First-principles data

With a learned potential, on a structure that the potential relaxed and DFT didn't, we obtain for Cu2K2O4Pd [#12] a V_MLIP (MLIP-relaxed geometry, not DFT-relaxed) of 16.38 Å3/atom, a MLIP formation energy (MLIP-relaxed structure, no DFT relaxation) of -0.948 eV/atom and a ML-potential decomposition energy (negative if stable, structure relaxed by the potential and not by DFT) of 78 meV per atom.
Calculations on Au2Bi5Tb [#129] with a learned potential, on a structure that the potential relaxed and DFT didn't yield a V_MLIP (MLIP-relaxed geometry, not DFT-relaxed) of 29.07 Å3/atom, a MLIP formation energy (MLIP-relaxed structure, no DFT relaxation) of -0.180 eV/atom and a ML-potential decomposition energy (negative if stable, structure relaxed by the potential and not by DFT) of 127 meV per atom.
Calculations on Cr2F4MnO2 [#136] with a learned potential, on a structure that the potential relaxed and DFT didn't yield a V_MLIP (MLIP-relaxed geometry, not DFT-relaxed) of 11.15 Å3/atom, a MLIP formation energy (MLIP-relaxed structure, no DFT relaxation) of -2.627 eV/atom and a ML-potential decomposition energy (negative if stable, structure relaxed by the potential and not by DFT) of 101 meV per atom.
Calculations on AgF4K [#12] with a learned potential, on a structure that the potential relaxed and DFT didn't yield a V_MLIP (MLIP-relaxed geometry, not DFT-relaxed) of 16.51 Å3/atom, a MLIP formation energy (MLIP-relaxed structure, no DFT relaxation) of -1.742 eV/atom and a ML-potential decomposition energy (negative if stable, structure relaxed by the potential and not by DFT) of 20 meV per atom. When AgF4K (I4/mcm) is measured, the volume is 16.46 Å³/atom (diffraction).
Calculations on H2NiPd2 [#139] with a learned potential, on a structure that the potential relaxed and DFT didn't yield a V_MLIP (MLIP-relaxed geometry, not DFT-relaxed) of 9.30 Å3/atom, a MLIP formation energy (MLIP-relaxed structure, no DFT relaxation) of 0.038 eV/atom and a ML-potential decomposition energy (negative if stable, structure relaxed by the potential and not by DFT) of 99 meV per atom.
Calculations on Cr2MnS4 [#186] with a learned potential, on a structure that the potential relaxed and DFT didn't yield a V_MLIP (MLIP-relaxed geometry, not DFT-relaxed) of 17.99 Å3/atom, a MLIP formation energy (MLIP-relaxed structure, no DFT relaxation) of -0.943 eV/atom and a ML-potential decomposition energy (negative if stable, structure relaxed by the potential and not by DFT) of 50 meV per atom. In the lab, Cr2MnS4 (Fd-3m) shows a volume of 18.45 Å³/atom (diffraction).
Calculations on Ge2Na6O7 [#5] with a learned potential, on a structure that the potential relaxed and DFT didn't yield a V_MLIP (MLIP-relaxed geometry, not DFT-relaxed) of 13.47 Å3/atom, a MLIP formation energy (MLIP-relaxed structure, no DFT relaxation) of -1.989 eV/atom and a ML-potential decomposition energy (negative if stable, structure relaxed by the potential and not by DFT) of 29 meV per atom.
With a learned potential, on a structure that the potential relaxed and DFT didn't, we obtain for CsCuHg2Se3 [#131] a V_MLIP (MLIP-relaxed geometry, not DFT-relaxed) of 28.04 Å3/atom, a MLIP formation energy (MLIP-relaxed structure, no DFT relaxation) of -0.541 eV/atom and a ML-potential decomposition energy (negative if stable, structure relaxed by the potential and not by DFT) of 41 meV per atom.
Calculations on BiNiO6Re [#2] with a learned potential, on a structure that the potential relaxed and DFT didn't yield a V_MLIP (MLIP-relaxed geometry, not DFT-relaxed) of 14.76 Å3/atom, a MLIP formation energy (MLIP-relaxed structure, no DFT relaxation) of -1.393 eV/atom and a ML-potential decomposition energy (negative if stable, structure relaxed by the potential and not by DFT) of 49 meV per atom.
With a learned potential, on a structure that the potential relaxed and DFT didn't, we obtain for PbBiFeS4 [P2/c] a V_MLIP (MLIP-relaxed geometry, not DFT-relaxed) of 24.31 Å3/atom, a MLIP formation energy (MLIP-relaxed structure, no DFT relaxation) of -0.352 eV/atom and a ML-potential decomposition energy (negative if stable, structure relaxed by the potential and not by DFT) of 125 meV per atom.
Calculations on BLi5O4 [#36] with a learned potential, on a structure that the potential relaxed and DFT didn't yield a V_MLIP (MLIP-relaxed geometry, not DFT-relaxed) of 7.88 Å3/atom, a MLIP formation energy (MLIP-relaxed structure, no DFT relaxation) of -2.329 eV/atom and a ML-potential decomposition energy (negative if stable, structure relaxed by the potential and not by DFT) of 76 meV per atom.
Calculations on BaCaH2Te [#63] with a learned potential, on a structure that the potential relaxed and DFT didn't yield a V_MLIP (MLIP-relaxed geometry, not DFT-relaxed) of 22.30 Å3/atom, a MLIP formation energy (MLIP-relaxed structure, no DFT relaxation) of -1.146 eV/atom and a ML-potential decomposition energy (negative if stable, structure relaxed by the potential and not by DFT) of 73 meV per atom.
Calculations on Cr2O5 [#15] with a learned potential, on a structure that the potential relaxed and DFT didn't yield a V_MLIP (MLIP-relaxed geometry, not DFT-relaxed) of 12.18 Å3/atom, a MLIP formation energy (MLIP-relaxed structure, no DFT relaxation) of -1.668 eV/atom and a ML-potential decomposition energy (negative if stable, structure relaxed by the potential and not by DFT) of 55 meV per atom.
With a learned potential, on a structure that the potential relaxed and DFT didn't, we obtain for P5Y2 [#63] a V_MLIP (MLIP-relaxed geometry, not DFT-relaxed) of 18.63 Å3/atom, a MLIP formation energy (MLIP-relaxed structure, no DFT relaxation) of -0.614 eV/atom and a ML-potential decomposition energy (negative if stable, structure relaxed by the potential and not by DFT) of 463 meV per atom.
Calculations on CsNbO6Rh2 [#12] with a learned potential, on a structure that the potential relaxed and DFT didn't yield a V_MLIP (MLIP-relaxed geometry, not DFT-relaxed) of 16.70 Å3/atom, a MLIP formation energy (MLIP-relaxed structure, no DFT relaxation) of -1.721 eV/atom and a ML-potential decomposition energy (negative if stable, structure relaxed by the potential and not by DFT) of 80 meV per atom.
Calculations on LiSbSe2 [R-3m] with a learned potential, on a structure that the potential relaxed and DFT didn't yield a V_MLIP (MLIP-relaxed geometry, not DFT-relaxed) of 22.29 Å3/atom, a MLIP formation energy (MLIP-relaxed structure, no DFT relaxation) of -0.705 eV/atom and a ML-potential decomposition energy (negative if stable, structure relaxed by the potential and not by DFT) of 23 meV per atom.
Calculations on CoO4Tl4 [#2] with a learned potential, on a structure that the potential relaxed and DFT didn't yield a V_MLIP (MLIP-relaxed geometry, not DFT-relaxed) of 18.25 Å3/atom, a MLIP formation energy (MLIP-relaxed structure, no DFT relaxation) of -0.699 eV/atom and a ML-potential decomposition energy (negative if stable, structure relaxed by the potential and not by DFT) of 158 meV per atom.
Calculations on BCoO3 [#15] with a learned potential, on a structure that the potential relaxed and DFT didn't yield a V_MLIP (MLIP-relaxed geometry, not DFT-relaxed) of 7.34 Å3/atom, a MLIP formation energy (MLIP-relaxed structure, no DFT relaxation) of -1.966 eV/atom and a ML-potential decomposition energy (negative if stable, structure relaxed by the potential and not by DFT) of 39 meV per atom.
Calculations on CsAgF4 [C2/m] with a learned potential, on a structure that the potential relaxed and DFT didn't yield a V_MLIP (MLIP-relaxed geometry, not DFT-relaxed) of 21.39 Å3/atom, a MLIP formation energy (MLIP-relaxed structure, no DFT relaxation) of -1.720 eV/atom and a ML-potential decomposition energy (negative if stable, structure relaxed by the potential and not by DFT) of 44 meV per atom.
With a learned potential, on a structure that the potential relaxed and DFT didn't, we obtain for Cu3O4 [P21/c] a V_MLIP (MLIP-relaxed geometry, not DFT-relaxed) of 10.99 Å3/atom, a MLIP formation energy (MLIP-relaxed structure, no DFT relaxation) of -0.536 eV/atom and a ML-potential decomposition energy (negative if stable, structure relaxed by the potential and not by DFT) of 127 meV per atom.
With a learned potential, on a structure that the potential relaxed and DFT didn't, we obtain for Na3O4P [#161] a V_MLIP (MLIP-relaxed geometry, not DFT-relaxed) of 12.48 Å3/atom, a MLIP formation energy (MLIP-relaxed structure, no DFT relaxation) of -2.451 eV/atom and a ML-potential decomposition energy (negative if stable, structure relaxed by the potential and not by DFT) of 27 meV per atom. When Na3O4P (tetragonal, P-421c) is measured, the formation enthalpy is -1917 kJ/mol, or -2.484 eV/atom (298 K).
With a learned potential, on a structure that the potential relaxed and DFT didn't, we obtain for AsFeNiO5 [#115] a V_MLIP (MLIP-relaxed geometry, not DFT-relaxed) of 11.73 Å3/atom, a MLIP formation energy (MLIP-relaxed structure, no DFT relaxation) of -1.484 eV/atom and a ML-potential decomposition energy (negative if stable, structure relaxed by the potential and not by DFT) of 72 meV per atom.
With a learned potential, on a structure that the potential relaxed and DFT didn't, we obtain for AlCLi [#62] a V_MLIP (MLIP-relaxed geometry, not DFT-relaxed) of 9.93 Å3/atom, a MLIP formation energy (MLIP-relaxed structure, no DFT relaxation) of -0.276 eV/atom and a ML-potential decomposition energy (negative if stable, structure relaxed by the potential and not by DFT) of -68 meV per atom.
With a learned potential, on a structure that the potential relaxed and DFT didn't, we obtain for SeS3I [P-1] a V_MLIP (MLIP-relaxed geometry, not DFT-relaxed) of 30.85 Å3/atom, a MLIP formation energy (MLIP-relaxed structure, no DFT relaxation) of 0.038 eV/atom and a ML-potential decomposition energy (negative if stable, structure relaxed by the potential and not by DFT) of 38 meV per atom.